DFT results

Within HSE03+SOC, the (0 1 0) facet of TaNbMoP<sub>3</sub> (Cm) (thickness t = 8.2 Å) is found to have a near-Fermi-level density of states (DOS, window half-width ≈ 0.2 eV) of 0.525 states/eV per atom.

The (1 1 1) facet of RhPt<sub>3</sub> (Pm-3m) (thickness t = 4.5 Å) was studied in GGA-PBEsol (remark: doubtful), where its near-Fermi-level density of states (DOS, window half-width ≈ 0.2 eV) equals 2.209 states/eV per atom.

Within r²SCAN, the (10-10) surface of Ca2RhAl3 (P63/mmc) (9.6 Å film) is found to have a near-Fermi-level density of states (DOS, window half-width ≈ 0.2 eV) of 0.538 states/eV per atom.

Within GGA-PBEsol, the (1 1 0) facet of AgInSn (F-43m) (thickness t = 4.7 Å) is found to have a near-Fermi-level density of states (DOS, window half-width ≈ 0.2 eV) of 0.477 states/eV per atom.

Within LDA, BaCuSn (C2/m) is found to have a near-Fermi-level density of states (DOS, window half-width ≈ 0.2 eV) of 0.588 states/eV per atom.

Within r²SCAN, VW2Si6 (I4/mmm) is found to have a near-Fermi-level density of states (DOS, window half-width ≈ 0.2 eV) of 0.253 states/eV per atom.

A film, in (101) orientation, of MoSi<sub>2</sub> (thickness: approx. 12 Å) was studied in PBEsol+SOC, where its near-Fermi-level density of states (DOS, window half-width ≈ 0.2 eV) equals 0.441 states/eV per atom.

Within optB86b-vdW, RuCoNi<sub>2</sub> (R-3m) is found to have a near-Fermi-level density of states (DOS, window half-width ≈ 0.2 eV) of 1.374 states/eV per atom, an average Fermi velocity of 2.820 10⁵ m/s, a spin polarization near the Fermi level of -34.32 % and a maximum site-projected spin moment of 1.636 μB.

Within GGA-PBEsol, LaVOSe2 (C2/m) is found to have a near-Fermi-level density of states (DOS, window half-width ≈ 0.2 eV) of 0.790 states/eV per atom, a spin polarization near the Fermi level of 96.65 % and a maximum site-projected spin moment of 1.892 μB.

The (1 0 0) facet of VSn<sub>2</sub> (I4/mcm) (thickness t = 10.0 Å) was studied in HSE, where its near-Fermi-level density of states (DOS, window half-width ≈ 0.2 eV) equals 0.624 states/eV per atom.

Within r²SCAN, the (1 0 0) facet of TiNb<sub>2</sub>Ge<sub>2</sub> (P4/mbm) (thickness t = 6.7 Å) is found to have a near-Fermi-level density of states (DOS, window half-width ≈ 0.2 eV) of 1.015 states/eV per atom.

Experimentally, FeAl (Pm-3m) has an ordered moment of 0 μB (for Fe). FeAl (Imma) was studied in GGA-PBEsol, where its near-Fermi-level density of states (DOS, window half-width ≈ 0.2 eV) equals 0.832 states/eV per atom, its average Fermi velocity equals 2.825 10⁵ m/s, its spin polarization near the Fermi level equals -33.37 % and its maximum site-projected spin moment equals 1.768 μB.